First-principles data

Formula  Space group  Case  Method  Remark  Top optical phonon [cm-1]  lab value
V3In  Pm-3n  -  GGA-PBEsol  without LO-TO splitting  251  -
TaNiGa  F-43m  -  optB88-vdW  without LO-TO splitting  264  -
ordered Li0.5Na0.5AgSe  P-3m1  -  GGA-PBEsol  without LO-TO splitting  276  -
ordered Cd0.4Mg0.6S0.4Te0.6  R3m  (0001) biaxial strain, ε_∥ = +2%, ε_⊥ = 0  HSE  without LO-TO splitting  304  -
FeMn2Pt  P4/mmm  -  GGA-PBEsol  doubtful; without LO-TO splitting  247  -
InSbSSe2  P3m1  -  PET-OMAD-S+D3(BJ) (machine-learned potential)  without LO-TO splitting  236  -
InSeF  C2/m  -  rVV10  without LO-TO splitting  350  -
PtTe  P63/mmc  -  optB88-vdW  without LO-TO splitting  140  PtTe (R-3m): highest zone-centre phonon = 185.1 cm⁻¹ (film, Raman)
Sr3Sc2O6  I4/mmm  -  SevenNet-l3i5 (machine-learned potential)  without LO-TO splitting  659  -
Be2Al2Si2P5N  P1  -2.4% [100] uniaxial strain  GGA-PBEsol  without LO-TO splitting  696  -
ZrNi3Si2  P6/mmm  -  BEEF-vdW  without LO-TO splitting  440  -
YLi4Ag  F-43m  -  HSE  without LO-TO splitting  513  -
Ba3P2O2Se6  P-3m1  (0001)-plane biaxial strain: -0.75%  r²SCAN  without LO-TO splitting  1080  -
CaZrHf2O7  C2  -  r²SCAN  without LO-TO splitting  847  -
RuRhPt2  P4/mmm  -  GGA-PBEsol  without LO-TO splitting  217  -
WTi2Si6  C222  -  r²SCAN  without LO-TO splitting  422  -
ordered SnCdSe1.5Te0.5  Pm  in the unit cell of Zn2Cd2Se3Te  r²SCAN  without LO-TO splitting  164  -
B2 rhodium aluminide  -  +2% [110] uniaxial strain  GGA-PBEsol  without LO-TO splitting  300  -
CoPdNi4  Cmmm  +1.5% biaxial strain in the (001) plane  r²SCAN  without LO-TO splitting  273  -
CsScS2  P63/mmc  -4.5% uniaxial strain along [1-100], other dimensions held  HISS  without LO-TO splitting  406  -
vanadium tetraphosphide  C2/c  (100) biaxial strain, ε_∥ = -2.4%, ε_⊥ = 0  r²SCAN  without LO-TO splitting  523  -
MgNiCuZn  F-43m  P = 7.5 GPa  GGA-PBEsol  without LO-TO splitting  341  -
LaYV2O8  I-4  -  GGA-PBEsol  without LO-TO splitting  833  -
Al4Pb  I4/m  -  HSE  without LO-TO splitting  269  -
YAu2In  Fm-3m  on the lattice of ZrAu2In  r²SCAN  without LO-TO splitting  176  -
ordered In0.5Al0.5P0.5As0.5  Pmm2  +0.75% [001] uniaxial strain  PET-MAD-S 1.6 (machine-learned potential)  without LO-TO splitting  417  -
Cu2SnS3  Imm2  at 12 GPa  HSE  without LO-TO splitting  424  -
Zr2W3N5  P-6m2  -  GGA-PBEsol  without LO-TO splitting  611  -
AlAgZn  P-6m2  on the lattice of MgAgZn  r²SCAN  without LO-TO splitting  176  -
A15 Ta3Au  Pm-3n  +1% biaxial strain in the (001) plane, other dimensions held  EAM (force field)  without LO-TO splitting  194  -
ordered Mg0.6Zn0.4Se  C2/m  -  GGA-PBEsol  without LO-TO splitting  266  -
TlMgScI2Br4  C2  -  PET-OMAD-S+D3(BJ) (machine-learned potential)  without LO-TO splitting  277  -